## cubic GaN₄Y₃ (P-43m)
DFT (PBE) results
B0: 116 GPa

## trigonal Ga₂Ge₂S₅ (P-3m1)
DFT (LDA) results
volume: 18.2 Å³/atom

## NbW2Mo3 (C2/m)
PET-MAD-S 1.6 (machine-learned potential) results
G_VRH: 94.35 GPa
E_Hill: 242.5 GPa

## monoclinic LaO₈Ta₂Y (P2)
SevenNet-l3i5+D3(BJ) (machine-learned potential) results
volume: 13.1 Å³/atom

## trigonal Pb₃SSe₅Zn₃ (P3m1)
RPBE results
ΔHf: -0.58 eV per atom

## tetragonal zinc silicate (I-42d)
PBE0@PBE results
computed Eg (direct): 5.312 eV
expt.: Zn2SiO4 (willemite, R-3): band gap 5.4 eV

## tetragonal BrCs₃I₂ (P4/mmm), +1.5% (001) biaxial strain, out-of-plane dimension fixed
LAK results
average electron effective mass: 0.51 m0

## rutile hafnium oxide, uniaxial [110] strain of +1%
HSE03 results
computed Eg (direct): 5.235 eV
expt.: unstrained HfO2 (phase not stated): smallest direct gap 5.9 eV

## trigonal CdPbSeTe (P3m1)
DFT (PBEsol) results
computed bandgap: 0.52 eV

## orthorhombic AuCoFePd (Pmmm)
DFT (PBEsol) results
cell parameter a: 3.730 Å
b-axis length: 3.799 Å
lattice constant c: 3.812 Å
density: 12.85 g cm⁻³
average nearest-neighbor distance ⟨dNN⟩: 2.662 Å
shortest Co–neighbor distance in the first coordination shell: 2.662 Å

## trigonal CoFe₃Ni₂ (P3m1)
EAM (force field) results
remark: without LO-TO splitting
top zone-centre optical mode: 291 cm-1

## WSSe (Cm), -0.8% biaxial strain in the (100) plane
DFT (LDA) results
harmonic mean of the directional hole effective masses: 0.777 m0

## orthorhombic AlFe₂InSc₄ (Pmmm), under biaxial strain of +2.4% in the (010) plane
MACE-MPA-0 (machine-learned potential) results
energy relative to the unstrained structure: 9.635 meV per atom
mean in-plane stress σ∥ (positive = tensile): 3.404 GPa

## tetragonal Hg₃S₂Se (I-4m2), using the Cd₃S₂Se cell parameters
DFT (PBEsol) results
remark: doubtful
elastic tensor component C44: 18.99 GPa
Poisson's ratio from the Hill-averaged bulk and shear moduli: 0.409
longitudinal sound speed in the polycrystalline material: 3.216 km s⁻¹
polycrystalline transverse sound velocity: 1.259 km s⁻¹
ΘD (elastic): 143.6 K

## orthorhombic AlCo₂Sb (Pmn2₁)
DFT (LDA) results
mean density of states in a window of roughly ±0.2 eV centred on EF: 0.759 states/eV per atom

## orthorhombic AlNb₂O₈Sc (C222), +3.6% (010) biaxial strain, out-of-plane dimension fixed
DFT (PBEsol) results
remark: doubtful
average electron effective mass: 0.51 m0

## orthorhombic magnesium silicon phosphide (Pna2₁)
DFT (PBEsol) results
average electron effective mass: 0.54 m0

## TaRu3 (Pm-3m)
PET-OMAD-S (machine-learned potential) results
B0: 290 GPa

## monoclinic scandium aluminate (Cm), uniaxial [001] strain of -1.2%
SevenNet-l3i5 (machine-learned potential) results
volume: 11.4 Å³/atom
expt.: unstrained ScAlO3 (Pnma): volume 9.30 Å³/atom (293 K, diffraction)

## trigonal AsGa₅InP₅ (P3m1), uniaxial [0001] strain of +1%
GFN1-xTB (tight binding) results
energy relative to the unstrained structure: 0.847 meV per atom
uniaxial stress σ (positive in tension): 1.167 GPa

## MoS₂Te₂W, ultrathin sheet, under an in-plane biaxial strain of +1%
DFT (PBE) results
remark: doubtful
E_vac − E_VBM: 5.06 eV

## tetragonal Al₂CoCu (P4mm)
MACE-MPA-0 (machine-learned potential) results
elastic tensor component C11: 109.5 GPa
elastic tensor component C12: 138.2 GPa
elastic tensor component C13: 97.17 GPa
elastic tensor component C33: 251.7 GPa
elastic tensor component C44: 87.28 GPa

## trigonal Be₃Cd₃SSe₅ (P3m1)
SevenNet-l3i5+D3(BJ) (machine-learned potential) results
G_VRH: 12.90 GPa
E_Hill: 36.05 GPa
elastic tensor component C11: 73.86 GPa
elastic tensor component C12: 40.81 GPa
elastic tensor component C13: 43.12 GPa
elastic tensor component C33: 144.3 GPa

## cubic K₂O₆SbTa (Fm-3m)
DFT (PBE) results
average electron effective mass: 0.35 m0